{"formula": "CaRu₂Be₂", "sg": "No. 139", "xc": "r2SCAN", "atomic volume [Å³/atom]": 15.1}
{"formula": "AlCrO₃", "sg": "No. 161", "xc": "r2SCAN+rVV10", "mass per unit volume [g/cm^3]": 4.65, "energy above the lowest-energy combination of other phases [meV/atom]": 25, "energy of cohesion [eV per atom]": 6.11}
{"formula": "NiIrO₄", "sg": "No. 65", "xc": "r2SCAN+U", "mass per unit volume [g/cm^3]": 8.42, "DOS(EF) [per eV per atom]": 0.25}
{"formula": "K₂CdSnTe₄", "sg": "No. 121", "xc": "r2SCAN", "ΔHf [eV per atom]": -0.79}
{"formula": "LiAuIn2Se4", "sg": "C2/m", "xc": "r2SCAN+rVV10", "net magnetic moment μ [μ_B/atom]": 0.00}
{"formula": "CrVO₂", "sg": "No. 13", "xc": "r2SCAN+U", "remark": "the magnetic order is undecided", "net magnetic moment μ [μ_B/atom]": 0.50}
{"formula": "lithium aluminum disulfide (LiAlS₂)", "sg": "No. 166", "xc": "HSE06", "net magnetic moment μ [μ_B/atom]": 0.00}
{"formula": "PdPt3Al2", "sg": "P21/m", "case": "no spin", "xc": "PBE", "bulk elastic modulus [GPa]": 194}
{"formula": "KCuZnTe2", "sg": "I-4m2", "xc": "PBE", "net magnetic moment μ [μ_B/atom]": 0.00}
{"formula": "K₅CuO₂S", "sg": "No. 123", "xc": "r2SCAN+rVV10", "shear modulus [GPa]": 13, "modulus of elasticity [GPa]": 34}
{"formula": "CaLa₂MgAl₂", "sg": "No. 12", "xc": "r2SCAN", "net magnetic moment μ [μ_B/atom]": 0.00}
{"formula": "Ni₄O₅", "sg": "No. 164", "xc": "r2SCAN", "mass per unit volume [g/cm^3]": 6.27, "energy of cohesion [eV per atom]": 4.60, "DOS(EF) [per eV per atom]": 0.524}
{"formula": "manganic oxide (Mn₂O₃)", "sg": "No. 9", "xc": "r2SCAN+U", "mass per unit volume [g/cm^3]": 5.06, "energy above the lowest-energy combination of other phases [meV/atom]": 57, "experiment": "Mn2O3 (phase not stated): density = 4.8 g/cm³"}
{"formula": "platinic oxide (PtO₂)", "sg": "No. 227", "xc": "HSE06", "ΔHf [eV per atom]": -0.44, "experiment": "PtO2 (phase not stated): formation enthalpy = -134 kJ/mol (298 K)"}
{"formula": "ThAl", "sg": "Pnma", "xc": "r2SCAN", "atomic volume [Å³/atom]": 27.0}
{"formula": "Ca7Pt3", "sg": "P63mc", "xc": "PBE", "atomic volume [Å³/atom]": 28.9}
{"formula": "BaIn₂Se₄", "sg": "No. 97", "xc": "HSE06", "calculated VBM–CBM gap [eV]": 2.84, "experiment": "BaIn2Se4 (Fddd): band gap = 2.62 eV (single crystal, 11 K, optical energy gap)"}
{"formula": "Sr3BiI3", "sg": "Pm-3m", "xc": "PBE", "ΔHf [eV per atom]": -1.47}
{"formula": "NaSbTe₂", "sg": "No. 166", "xc": "r2SCAN+rVV10", "atomic volume [Å³/atom]": 31.0}
{"formula": "Li3GaBr4", "sg": "Pm-3m", "xc": "r2SCAN+rVV10", "ΔHf [eV per atom]": -1.35}
{"formula": "NbNi₈Te₂", "sg": "No. 147", "xc": "r2SCAN+rVV10", "remark": "the magnetic order is undecided", "net magnetic moment μ [μ_B/atom]": 0.00}
{"formula": "Tm₂Au", "sg": "No. 62", "xc": "r2SCAN", "atomic volume [Å³/atom]": 24.7}
{"formula": "potassium triiodide (KI₃)", "sg": "No. 62", "xc": "r2SCAN+rVV10", "shear modulus [GPa]": 5, "modulus of elasticity [GPa]": 14}
{"formula": "CsCo₂Te₂", "sg": "No. 65", "xc": "r2SCAN", "mass per unit volume [g/cm^3]": 6.02, "energy above the lowest-energy combination of other phases [meV/atom]": 93, "energy of cohesion [eV per atom]": 3.33}
{"formula": "Li2Tl2SnTe4", "sg": "Fmm2", "xc": "derived from G₀W₀@HSE06", "G0W0 correction to the HSE06 band gap [eV]": 0.44}
{"formula": "Fe₂OF₄·4H₂O", "sg": "No. 12", "xc": "r2SCAN+U+rVV10", "energy above the lowest-energy combination of other phases [meV/atom]": 26}
{"formula": "Cs3Mo5S10F3", "sg": "C2", "xc": "r2SCAN+rVV10", "mass per unit volume [g/cm^3]": 4.77, "energy of cohesion [eV per atom]": 4.62}
{"formula": "Mg₂InSbTe₂", "sg": "No. 156", "xc": "r2SCAN", "net magnetic moment μ [μ_B/atom]": 0.00}
{"formula": "Co₂F₇", "sg": "No. 1", "xc": "r2SCANh", "net magnetic moment μ [μ_B/atom]": 0.00}
{"formula": "calcium tetrafluoroberyllate (CaBeF₄)", "sg": "No. 63", "xc": "PBE", "mass per unit volume [g/cm^3]": 2.47, "energy above the lowest-energy combination of other phases [meV/atom]": 8, "energy of cohesion [eV per atom]": 5.29}
{"formula": "potassium tetrachloromanganate(II) (K₂MnCl₄)", "sg": "No. 139", "xc": "r2SCAN+U", "highest magnetic moment on any atom [Bohr magnetons]": 4.45, "saturation magnetic polarisation Js [T]": 0.00, "energy change from FM to the most stable non-FM ordering [meV per magnetic atom]": -34}
{"formula": "LiCdP", "sg": "No. 62", "xc": "r2SCAN", "mass per unit volume [g/cm^3]": 4.34, "energy above the lowest-energy combination of other phases [meV/atom]": 48, "energy of cohesion [eV per atom]": 2.53}